Simulation summary

cubic barium stannate (Pm3̄m)
functional: PBE0
bulk modulus: 161 GPa
measured: bulk modulus 178 GPa (cubic perovskite, powder, high-pressure x-ray diffraction)